| crystal | symmetry | system | theory | remark | result | experiment |
|---|---|---|---|---|---|---|
| layered hexagonal MgMoN$_2$ | - | +1.5% biaxial strain in the (0001) plane | PBEsol | - | cell parameter a 2.942 Å; lattice parameter c 10.45 Å; volumetric mass density 6.283 g/cm³; nearest-neighbor distance averaged over all atoms 2.133 Å; shortest Mo nearest-neighbour distance 2.124 Å; longest Mo bond length in the first coordination shell 2.124 Å | unstrained MgMoN2 (P63/mmc): a = 2.911, c = 10.55 Å (powder XRD) |
| trigonal Cd$_5$ZnS$_3$Se$_3$ | P3m1 | -2.25% biaxial strain in the (10-10) plane, other dimensions held | TPSS | - | harmonic average of the effective mass of holes over crystal directions 0.304 m0 | - |
| orthorhombic Ru$_6$Pd$_5$Ni | Immm | - | PET-OMat-S (machine-learned potential) | - | minimum optical phonon frequency ω$_{min}$ at the Γ point (imaginary modes negative) 79.98 cm-1 | - |
| monoclinic Li$_2$HgSnS$_2$Te$_2$ | C2 | - | PET-MAD-S 1.6 (machine-learned potential) | - | ΔH$_f$ -0.7 eV per atom | - |
| tetragonal PuGa | I4/mmm | +0.75% uniaxial strain along [110] | SevenNet-0 (machine-learned potential) | doubtful | volume 23 Å3/atom | - |
| cubic Mo$_4$Cr$_3$WMn$_4$Si$_4$ | P$\bar{4}$3m | - | SevenNet-l3i5 (machine-learned potential) | - | volume 13 Å3/atom | - |
| Ge3Si4C3 | R3m | - | TASK | - | N(E) within ~0.2 eV of E$_F$ 0.170 states/eV per atom | - |
| rhombohedral GeCrF$_6$ | R$\bar{3}$ | - | PBEsol | - | volumetric mass density 3.672 g/cm³; nearest-neighbor distance averaged over all atoms 1.869 Å; cell parameter a 5.282 Å; lattice parameter c 13.40 Å; mean bond length between the Cr site and its 6 nearest neighbours 2.022 Å | - |